DFT results

We ran WC on BaSr3F8 in R-3m (-1% biaxial strain in the (0001) plane) and found that its me* is 0.49 m_e. When HfCrC2 in P4/mmm is calculated with PET-OMat-S (machine-learned potential) (remark: not the ground state; without LO-TO splitting), the top zone-centre optical mode is 705 cm⁻¹. When In3Ga3N4As2 in P3m1 (+2.25% uniaxial strain along [0001]) is calculated with GGA-PBEsol, the average volume per atom is 17.0 Å³/atom. When Li2IrOsO6 in R-3 is calculated with PET-OMat-S (machine-learned potential), the lowest zone-center optical phonon frequency (negative if imaginary) is 126.0 cm⁻¹. We ran GGA-PBE on SnPb4Si in P3m1 (at 4.5 GPa) and found that its dilatation ΔV/V is -10.86 %. When Mg3SnSe2Te2 in Pmmm (+2.25% uniaxial strain along [001], other dimensions held) is calculated with r2SCAN meta-GGA, the avg. NN distance rNN is 2.899 Å, the shortest bond length from Mg to its first coordination sphere is 2.830 Å and the longest Mg bond length in the first coordination shell is 2.996 Å. When cubic InN is calculated with MS2, the average volume per atom is 15.5 Å³/atom. Measurements on InN (P63mc) find a volume of 15.39 Å³/atom (diffraction). When Ga3AlAs4 in P-4m2 is calculated with HSE06@PBE, the calculated Eg^dir is 1.565 eV. Measurements on Ga0.75Al0.25As (alloy, F-43m) find a band gap of 1.81 eV (film, 300 K, direct, reflectivity). We ran r2SCAN meta-GGA on TaTiRu2Co2 in Imm2 and found that its D(E) averaged from about 0.2 eV below to about 0.2 eV above EF is 1.168 states/eV per atom. We ran PET-OMat-S (machine-learned potential) on CdNiSi2O6 in C2/c and found that its K0 is 96 GPa. When Ba3FeN3 in P63/m (-3% biaxial strain in the (0001) plane) is calculated with GGA-PBEsol, the D(E) averaged from about 0.4 eV below to about 0.4 eV above EF is 0.341 states/eV per atom, the largest atomic spin magnetic moment is 1.423 μB, the energy difference ΔE with respect to the unstrained lattice is 12.29 meV per atom and the mean in-plane normal stress in the tension-positive convention is -3.380 GPa. We ran PET-MAD-S 1.6+D3(BJ) (machine-learned potential) on Bi3Te2Se in P3m1 (-0.8% biaxial strain in the (0001) plane) and found that its average volume per atom is 32.9 Å³/atom. When GaAlP2 in P3m1 (+0.5% uniaxial strain along [0001]) is calculated with GFN1-xTB (tight binding), the average volume per atom is 22.0 Å³/atom. When Ta2O5 in Cmmm (-2.4% biaxial strain in the (001) plane) is calculated with HSE06@PBE, the calculated Eg^dir is 4.472 eV. In the lab, unstrained Ta2O5 (Amm2) shows a band gap of 4.0 eV (powder, diffuse reflectance). When Ge7C in Cm is calculated with GGA-PBEsol, the average distance from the C site to its 4 nearest neighbors is 2.105 Å. We ran HSE06@PBE on Na2SrSnS4 in I-42m and found that its calculated Eg^dir is 3.587 eV. As measured, Na2SrSnS4 (R3c) has a band gap of 3.12 eV (powder, optical absorption edge). When Sr2ZrPbO6 in Fm-3m is calculated with GGA-PBEsol, the density is 6.512 g/cm³, the avg. NN distance rNN is 2.238 Å, the length of lattice vector a is 8.344 Å and the average distance from the Pb site to its 6 nearest neighbors is 2.121 Å. When TiPtS2Se2 in P3m1 (on the lattice of SnPtS2Se2) is calculated with PBE+D3(BJ), the avg. NN distance rNN is 2.488 Å and the average distance from the Ti site to its 6 nearest neighbors is 2.544 Å. When Nb2AlC in P63/mmc (on the lattice of Zr2AlC) is calculated with r2SCAN+rVV10, the D(E) averaged from about 0.2 eV below to about 0.2 eV above EF is 0.475 states/eV per atom. When Zr5CN4 in I4/m is calculated with SCAN, the calculated band gap is 0.00 eV. We ran GGA-PBEsol on Ru3ZrN4 in C2/m and found that its D(E) averaged from about 0.2 eV below to about 0.2 eV above EF is 0.586 states/eV per atom. When MgO in Fm-3m is calculated with DFT-LDA, the K0 is 175 GPa. Measurements on it find a bulk modulus of 160 GPa (cubic). When SrLaFe4O7 in C2 is calculated with PBE+U, the average volume per atom is 14.7 Å³/atom. We ran r2SCAN meta-GGA on MgZrO3 in Cm (-1.2% biaxial strain in the (001) plane) (remark: doubtful) and found that its directional harmonic mean hole mass ⟨1/mh*⟩⁻¹ is 2.928 m_e.